formula & space group & case & method & remark & formation energy from the elements [eV atom⁻¹] & measured \\
\hline
GeSb$_2$Te$_4$ & R3m & 2D form, 1 layer & LDA & doubtful: it includes the strain energy of another functional's geometry & -0.01 & - \\
PdTe2 & Pa-3 & - & PBEsol & doubtful: it includes the strain energy of another functional's geometry & -0.31 & PdTe2 (P-3m1): formation enthalpy -75.75 kJ/mol (298.15 K, solution calorimetry) \\
ZrSnSe4 & P2/m & - & PBE+D3(BJ) & - & -0.79 & - \\
CoNiCu2 & I-4m2 & - & PBEsol & - & 0.12 & - \\
Sn$_3$SSe$_5$ & P31m & 2D form, 1 layer & rev-vdW-DF2 & - & -0.29 & - \\
ordered YScAl$_{0.5}$Ga$_{0.5}$N$_3$ & C2 & - & vdW-DF-C09 & doubtful: it includes the strain energy of another functional's geometry & -1.74 & - \\
GeSc$_2$SeTe$_3$ & Imm2 & - & PBE & doubtful: it includes the strain energy of another functional's geometry & -0.87 & - \\
NbMo2Al & Ama2 & - & PBE & doubtful: it includes the strain energy of another functional's geometry & -0.24 & - \\
SiGe$_2$N$_4$ & I$\bar{4}$2d & - & PET-OMAD-S+D3(BJ) (machine-learned potential) & - & -0.59 & - \\
M-type YTaO$_4$ & - & - & BLYP & doubtful: it includes the strain energy of another functional's geometry & -3.47 & formation enthalpy -2067 kJ/mol (powder, 298 K, oxide melt solution calorimetry) \\
WGeSi & Ibam & - & LDA & doubtful: it includes the strain energy of another functional's geometry & -0.21 & - \\
HfSnTeS$_3$ & Pm & - & LDA & - & -0.96 & - \\
In2Ga4PSb3As2 & Pm & - & LDA & - & -0.17 & - \\
Al$_3$Ga$_3$As$_4$P$_2$ & Cm & - & PET-MAD-S 1.6 (machine-learned potential) & - & -0.55 & - \\
BaCdPbO4 & I4mm & - & SevenNet-l3i5 (machine-learned potential) & - & -1.29 & - \\
ordered In$_{0.5}$Al$_{0.25}$Ga$_{0.25}$Te & P3m1 & - & rev-vdW-DF2 & - & -0.31 & - \\
ordered Cd$_{0.5}$Hg$_{0.5}$S$_{0.5}$Te$_{0.5}$ & R3m & - & MACE-MPA-0 (machine-learned potential) & - & -0.30 & - \\
ordered Sn$_{0.375}$Si$_{0.375}$Ge$_{0.25}$ & Cm & - & SCAN & - & 0.21 & - \\
ordered W$_{0.5}$Mo$_{0.5}$GeSi & Amm2 & - & r2SCAN+SOC & doubtful: it includes the strain energy of another functional's geometry & -0.15 & - \\
B2NP & R3m & - & r2SCAN & doubtful: it includes the strain energy of another functional's geometry & -0.34 & - \\
ordered Sn$_{0.2}$Si$_{0.8}$C & R3m & - & MS2 & doubtful: it includes the strain energy of another functional's geometry & 0.05 & - \\
RhNiAs (rhodium nickel arsenide) & P4/nmm & - & PBEsol & - & -0.44 & - \\
ordered Na$_{0.5}$Li$_{0.5}$NbO$_3$ & R3 & - & LDA & - & -2.86 & - \\
Zr$_3$CN$_2$ & P6$_3$22 & - & LDA & doubtful: it includes the strain energy of another functional's geometry & -1.83 & - \\
ordered SnS$_{1.5}$Se$_{0.5}$ & Imm2 & - & PET-OMat-S (machine-learned potential) & - & -0.37 & - \\
SnPtSe$_4$ (tin platinum selenide) & P2/m & 2D form, 1 layer & rev-vdW-DF2 & - & -0.28 & - \\
B$_3$C$_6$PN$_2$ & P1 & - & r2SCAN & - & 0.04 & - \\
Sn2AuAg4In5 & Cm & - & PBE & - & -0.01 & - \\
SbVC$_2$ & R3m & - & PBE+D2 & doubtful: it includes the strain energy of another functional's geometry & 0.74 & - \\
W$_2$MoTe$_4$Se$_2$ & - & 2D form & WC & doubtful: it includes the strain energy of another functional's geometry & -0.29 & - \\
ordered Co$_3$NiSi$_{0.5}$Ge$_{1.5}$ & Pm & - & SCAN & doubtful: it includes the strain energy of another functional's geometry & -0.23 & - \\
WC-type TaN & - & - & PBE & doubtful: it includes the strain energy of another functional's geometry & -1.12 & TaN (phase not stated): formation enthalpy -252 kJ/mol (298 K) \\